{"formula": "triclinic BiPa₂S₆ (1 0 0)", "sg": "P1̄, No. 2", "xc": "r2SCAN+rVV10", "E_surf [J/m^2]": 0.59}
{"formula": "hexagonal Fe₃Ir₈Ge", "sg": "P6̄2m, No. 189", "xc": "DFT-r2SCAN", "maximum atomic magnetic moment μ_max [μ_B]": 3.04, "Js [T]": 0.00, "magnitude of the spin polarisation P at the Fermi energy [%]": 0.00, "energy change from FM to the most stable non-FM ordering [meV per magnetic atom]": -7}
{"formula": "orthorhombic SrSn", "sg": "Cmcm, No. 63", "xc": "DFT-r2SCAN", "energy liberated on incorporation of N₂ [eV per molecule]": 0.61, "relative mass taken up as N₂ in the first step [%]": 4.5}
{"formula": "MgSiO3", "sg": "Cmme", "lab value": "MgSiO3 (Pbca): electronic permittivity 2.69 (along b, 60 K, polarised infrared reflectance)", "xc": "DFT-r2SCAN", "optical dielectric constant calculated with r2SCAN": 2.29}
{"formula": "monoclinic MnPd", "sg": "P2₁/c, No. 14", "xc": "DFT-r2SCAN", "shear modulus [GPa]": 42, "elastic modulus [GPa]": 115}
{"formula": "trigonal Ca₂SnPF₃", "sg": "P3̄m1, No. 164", "xc": "DFT-r2SCAN", "mean atomic volume [Å³ per atom]": 17.7}
{"formula": "trigonal CrZr₂AsSe₄", "sg": "P3m1, No. 156", "xc": "r2SCAN+rVV10", "mean atomic volume [Å³ per atom]": 23.3}
{"formula": "monoclinic YCu₅S₄", "sg": "P2/c, No. 13", "xc": "r2SCAN+rVV10", "mean atomic volume [Å³ per atom]": 16.6}
{"formula": "AlB3C3", "sg": "P21/c", "xc": "DFT-r2SCAN", "magnetic moment [μ_B/atom]": 0.00}
{"formula": "Y4Co9Ni4Cu4Al3", "sg": "P6/mmm", "xc": "DFT-r2SCAN", "remark": "the magnetic order is undecided", "magnetic moment [μ_B/atom]": 0.00}
{"formula": "hexagonal CuFeSc₂O₅", "sg": "P6̄m2, No. 187", "xc": "r2SCAN+U+rVV10", "stabilisation energy of the lowest-energy order found (collinear or non-collinear) with respect to the candidate's own magnetic order [meV per magnetic atom]": 16.7, "frozen-geometry noncollinear (NCL) energy gain [meV per magnetic atom]": 21.2, "angle between the closest noncollinear magnetic moments [°]": 120, "noncollinear stabilization energy relative to the most stable collinear configuration [meV per magnetic atom]": 16.7, "energy lowering from the most stable planar or collinear to a non-coplanar spin structure [meV per magnetic atom]": 0.0, "EFM − E_min (minimum over collinear and non-collinear orders) [meV per magnetic atom]": 259}
{"formula": "cubic yttrium arsenide", "sg": "F4̄3m, No. 216", "lab value": "YAs (NaCl structure, Fm-3m): formation enthalpy -77.4 kcal/mol", "xc": "DFT-HSE06", "formation enthalpy [eV per atom]": -1.21}
{"formula": "MgHfO3", "sg": "R-3", "case": "(10-17) surface", "xc": "DFT-r2SCAN", "E_surf [J/m^2]": 1.15}
{"formula": "hexagonal Nb₃Mn₃ZnGeSi (112̄0)", "sg": "P6̄, No. 174", "xc": "DFT-r2SCAN", "E_surf [J/m^2]": 2.26}
{"formula": "orthorhombic AcZr₅Ga₃", "sg": "Pbcm, No. 57", "xc": "DFT-r2SCAN", "computed Eg [eV]": 0.00}
{"formula": "trigonal NiTiTe₄", "sg": "P3̄m1, No. 164", "xc": "r2SCAN+rVV10", "crystal density [g cm⁻³]": 6.77, "decomposition energy ΔEd (compound minus competing phases) [meV atom⁻¹]": 14, "atomization energy per atom [eV per atom]": 3.83, "N(EF) [per eV per atom]": 0.43}